DFT results

RhI2Cl (C2/c)
functional: HSE06
theoretical minimum vertical gap between the valence and conduction bands: 2.18 eV

Li3P7 (trilithium heptaphosphide) (R3m)
functional: r2SCANh
theoretical minimum vertical gap between the valence and conduction bands: 2.92 eV
crystal density: 1.89 g/cm3
energy relative to competing phases: 65 meV atom⁻¹

LiMoO2 (R-3m)
functional: r2SCAN+U
theoretical minimum vertical gap between the valence and conduction bands: 3.54 eV

RbInSn2Se6 (P1)
functional: HSE06
theoretical minimum vertical gap between the valence and conduction bands: 2.09 eV

NaCu2NbS4 (Ama2)
functional: HSE06
theoretical minimum vertical gap between the valence and conduction bands: 2.71 eV

BeMoO4 (I-4)
functional: r2SCAN
theoretical minimum vertical gap between the valence and conduction bands: 4.61 eV

Na5InS4 (I222)
functional: HSE06
theoretical minimum vertical gap between the valence and conduction bands: 3.15 eV

K2SnSe3 (P-1)
functional: HSE06
theoretical minimum vertical gap between the valence and conduction bands: 2.68 eV
crystal density: 3.44 g/cm3
energy relative to competing phases: 7 meV atom⁻¹
experiment: density 3.53 g/cm³ (triclinic, single crystal, calculated from X-ray cell)

Li3Zn2SbO6 (C2/m)
functional: r2SCANh
theoretical minimum vertical gap between the valence and conduction bands: 4.57 eV
crystal density: 5.37 g/cm3
energy relative to competing phases: 12 meV atom⁻¹

Sr3N2Te (Pnma)
functional: HSE06
theoretical minimum vertical gap between the valence and conduction bands: 0.56 eV
crystal density: 4.66 g/cm3

BeThN2 (R-3m)
functional: r2SCAN
theoretical minimum vertical gap between the valence and conduction bands: 3.34 eV

Li5SrO2N (P63/mmc)
functional: HSE06
theoretical minimum vertical gap between the valence and conduction bands: 3.61 eV

Ag2SnTe2 (P2/c)
functional: HSE06
theoretical minimum vertical gap between the valence and conduction bands: 0.67 eV

Be2SiO4 (beryllium orthosilicate) (Pnnm)
functional: HSE06
theoretical minimum vertical gap between the valence and conduction bands: 7.84 eV
experiment: Be2SiO4 (R-3): band gap 8.5 eV (single crystal, 300 K, estimate from VUV reflection and luminescence excitation spectra)

Sr2PdO3 (Immm)
functional: HSE06
theoretical minimum vertical gap between the valence and conduction bands: 2.29 eV

ThTeSe (P213)
functional: HSE06
theoretical minimum vertical gap between the valence and conduction bands: 2.42 eV

CsGeBr3 (caesium germanium bromide) (P212121)
functional: HSE06
theoretical minimum vertical gap between the valence and conduction bands: 3.97 eV

vacancy-ordered double perovskite potassium hexachloropalladate (Fm-3m)
functional: HSEsol
theoretical minimum vertical gap between the valence and conduction bands: 2.37 eV
crystal density: 2.90 g/cm3
energy relative to competing phases: -60 meV atom⁻¹

CsMgSb (P63/mmc)
functional: HSE06
theoretical minimum vertical gap between the valence and conduction bands: 1.46 eV

LuBrF2 (Pmmn)
functional: HSE06+D3
theoretical minimum vertical gap between the valence and conduction bands: 5.61 eV
crystal density: 6.68 g/cm3
energy relative to competing phases: 109 meV atom⁻¹

YH2Cl (R-3m)
functional: HSE06
theoretical minimum vertical gap between the valence and conduction bands: 2.68 eV

YBiUO6 (P3m1)
functional: HSE06
theoretical minimum vertical gap between the valence and conduction bands: 3.00 eV

As3POS5 (P21/m)
functional: r2SCAN+D4
theoretical minimum vertical gap between the valence and conduction bands: 2.66 eV

Mg3WN4 (I-42m)
functional: HSE06
theoretical minimum vertical gap between the valence and conduction bands: 4.40 eV